DFT results

Q: What does r²SCAN+rVV10 with HSE06 band edges give for the Li2CN2(101)/InSe(0001) [P-6m2] heterojunction?
A: The valence-band edge of the film above that of the substrate is 0.377 eV and the conduction-band edge of the film above that of the substrate is 4.19 eV.

Task: estimate the r²SCAN+rVV10 with HSE06 band edges result for P-31m BaSb2O6(11-20) on F-43m InP(100).
Answer: valence-band edge of the film above that of the substrate -2.47 eV and conduction-band edge of the film above that of the substrate 1.01 eV

Task: estimate the r²SCAN+rVV10 with HSE06 band edges result for P63/mmc WS2(0001) on P63/mmc BN(0001).
Answer: valence-band edge of the film above that of the substrate 1.10 eV and conduction-band edge of the film above that of the substrate -2.92 eV

Q: What does r2SCAN meta-GGA give for Ca6In2O in Fm-3m, no. 225?
A: The ΔEf is -1.01 eV per atom.

Q: What does r2SCAN meta-GGA give for TaAlGe in Fdd2, no. 43?
A: The Wad on MgO(001) (r2SCAN) is 0.88 J/m².

Task: estimate the r²SCAN+rVV10 result for the NdPt2(110)/rhombohedral LaAlO3(10-14) interface.
Answer: shortest interatomic distance across the interface 2.26 angstrom and interface dipole -1.29 eV

Q: What does r²SCAN+rVV10 give for the ScAl3(100)/LaRh2(100) interface?
A: The work per unit area to separate the interface into two free surfaces is 3.68 J/m², the shortest interatomic distance across the interface is 2.38 angstrom and the contact potential difference is 0.411 eV.

Task: estimate the r²SCAN+rVV10 with HSE06 band edges result for the RbNdO2(10-14)/cubic GaN(110) heterojunction (remark: 4f levels left out).
Answer: valence-band edge of the film above that of the substrate -0.455 eV and conduction-band edge of the film above that of the substrate 1.33 eV

Task: estimate the r²SCAN+rVV10 with HSE06 band edges result for the PbF2(111)/Li3P(0001) heterojunction.
Answer: valence-band edge of the film above that of the substrate -3.19 eV and conduction-band edge of the film above that of the substrate 0.957 eV

Task: estimate the r2SCAN meta-GGA result for WC-type niobium(III) nitride in P-6m2, no. 187.
Answer: Wad on GaN(10−10) (r2SCAN) 2.92 J/m² and r2SCAN wetting ratio Wa/Wc on GaN(10−10) substrates 0.51

Task: estimate the r²SCAN+rVV10 result for the YSi(010)/V2B3(111) interface.
Answer: work per unit area to separate the interface into two free surfaces 2.44 J/m², shortest interatomic distance across the interface 2.35 angstrom and contact potential difference -2.28 eV

Q: What does r²SCAN+rVV10 with HSE06 band edges give for Im-3m Cr(100) on I-42m Ag2BaGeS4(001) (remark: this method failed a lab check: a barrier's change between two metals on one substrate)?
A: The barrier height ΦBn is 1.47 eV and the barrier height ΦBp is 0.159 eV.

Q: What does r²SCAN+rVV10 with HSE06 band edges give for Fm-3m Ag(111) on I4/mmm KAgO(110), fit 2 (remark: this method failed a lab check: a barrier's change between two metals on one substrate)?
A: The barrier height ΦBn is 1.16 eV and the barrier height ΦBp is 1.80 eV.

Q: What does r²SCAN+rVV10 with HSE06 band edges give for the TaBO4(110)/SrTiN2(001) heterojunction?
A: The valence-band edge of the film above that of the substrate is -4.26 eV and the conduction-band edge of the film above that of the substrate is -0.882 eV.

Task: estimate the r²SCAN+rVV10 result for the AgAlS2(103)/Cu2CdSnS4(103) interface.
Answer: work per unit area to separate the interface into two free surfaces 1.58 J/m², shortest interatomic distance across the interface 2.24 angstrom and interface dipole 0.860 eV

Q: What does r²SCAN+rVV10 give for the YPd3(111)/MoSe2(0001) interface?
A: The shortest interatomic distance across the interface is 2.62 angstrom and the interface dipole is -0.318 eV.

Q: What does r²SCAN+rVV10 with HSE06 band edges give for a TaSi2(10-10) contact to CaBr2(110) (remark: this method failed a lab check: a barrier's change between two metals on one substrate)?
A: The barrier height ΦBn is 1.88 eV and the barrier height ΦBp is 4.01 eV.

Q: What does r2SCAN meta-GGA give for Ti2GaN in P63/mmc?
A: The bulk modulus B is 172 GPa.
When it is measured, the bulk modulus is 189 GPa (powder, synchrotron XRD in a diamond anvil cell to 50 GPa).

Q: What does r²SCAN+rVV10 with HSE06 band edges give for R-3m RbLaSe2(10-14) on R-3m RbNdSe2(10-14) (remark: 4f levels left out)?
A: The valence-band edge of the film above that of the substrate is -0.193 eV and the conduction-band edge of the film above that of the substrate is 0.169 eV.

Q: What does r²SCAN+rVV10 give for an Ir(111)/baddeleyite-type ZrO2(−111) stack?
A: The interface distance d_int is 1.91 angstrom.

Task: estimate the r²SCAN+rVV10 with HSE06 band edges result for the P(010)/Si2N2O(010) heterojunction.
Answer: valence-band edge of the film above that of the substrate 2.86 eV and conduction-band edge of the film above that of the substrate -3.40 eV

Task: estimate the r²SCAN+rVV10 with HSE06 band edges result for a Hf3Ge2(111) contact to AlN(10-10) (remark: this method failed a lab check: a barrier's change between two metals on one substrate).
Answer: barrier height ΦBn 2.06 eV and barrier height ΦBp 3.58 eV

Task: estimate the r²SCAN+rVV10 result for the Ti2N(110)/Cu(110) interface.
Answer: work per unit area to separate the interface into two free surfaces 3.97 J/m², shortest interatomic distance across the interface 2.45 angstrom and contact potential difference -1.04 eV

Task: estimate the r²SCAN+rVV10 result for the Au(111)/GaP(110) interface, coincidence cell 3 (remark: this method failed a lab check: work of separation).
Answer: work per unit area to separate the interface into two free surfaces 1.35 J/m²